{"formula": "hexagonal WSi₂", "case": "(0001)-oriented surface, 11.1 Å thick", "xc": "DFT-PBE", "surface energy γ [J/m2]": 1.90}
{"formula": "Co₂NiSi₆", "sg": "P3̄m1", "case": "(101̄0)-oriented surface, 9.8 Å thick", "xc": "DFT-PBEsol", "average nearest-neighbor distance [Å]": 2.271, "film thickness measured between the outermost atomic centers [Å]": 8.623, "shortest interatomic distance [Å]": 2.242}
{"formula": "B2 RuAl", "case": "(110)-oriented surface, 10.6 Å thick", "xc": "DFT (LDA)", "calculated bandgap energy [eV]": 0.00, "observed": "bulk RuAl (Pm-3m): band gap 0 eV (metallic, no gap)"}
{"formula": "CaBAs", "sg": "C2/m", "case": "(010) surface, 7.1 Å film", "xc": "DFT-r2SCAN", "remark": "doubtful: the cells may differ in a second way, such as a distortion that only some of them made, so their differences needn't come from the stated change", "surface energy γ [J/m2]": -1.02}
{"formula": "VC", "sg": "P-6m2", "case": "(11-20) surface, 9.8 Å film", "xc": "DFT-PBE", "remark": "doubtful: it includes the strain energy of another functional's geometry", "surface energy γ [J/m2]": 2.60, "observed": "VC (Fm-3m): mean surface energy 1.35 J/m²"}
{"formula": "ordered Si₀.₁₂₅Ge₀.₈₇₅", "sg": "R3", "xc": "Tersoff (force field)", "mean atomic volume [Å3/atom]": 20.6}
{"formula": "Rh2O3(II)-type In₂O₃", "case": "(100)-oriented surface, 16.0 Å thick", "xc": "HSE06@PBE", "EA [eV]": 4.76, "observed": "In2O3 (Ia-3): electron affinity 4.5 eV"}
{"formula": "BiSbTe₃", "sg": "Cm", "case": "As at the Te position (next to 1 Bi and 2 Sb), dopant: As, 5.56%", "xc": "PBE+D3(BJ)", "lattice parameter a [Å]": 15.66, "lattice parameter b [Å]": 4.300, "cell parameter along the c axis [Å]": 9.225, "mean distance between the dopant and its 3 nearest neighbours [Å]": 2.770, "volume change per atom [%]": -2.219}
{"formula": "AgAuF4", "sg": "Fmmm", "xc": "DFT-r2SCAN", "calculated largest spacing between adjacent energy levels near the Fermi level [eV]": 1.029, "calculated energy of the lowest unoccupied state relative to the highest occupied state [eV]": 1.029}
{"formula": "ordered Hf₀.₅Ti₀.₅SiGe", "sg": "P2", "xc": "MS2", "remark": "doubtful: it includes the strain energy of another functional's geometry", "ΔEf [eV per atom]": -0.45}
{"formula": "AlBP₂", "sg": "P4̄m2", "xc": "DFT-PBEsol", "max. Γ phonon freq. (computed cell) [cm^-1]": 667.0}
{"formula": "CaZnO₂", "sg": "Cmmm", "xc": "DFT-PBEsol", "calculated bandgap energy [eV]": 1.70}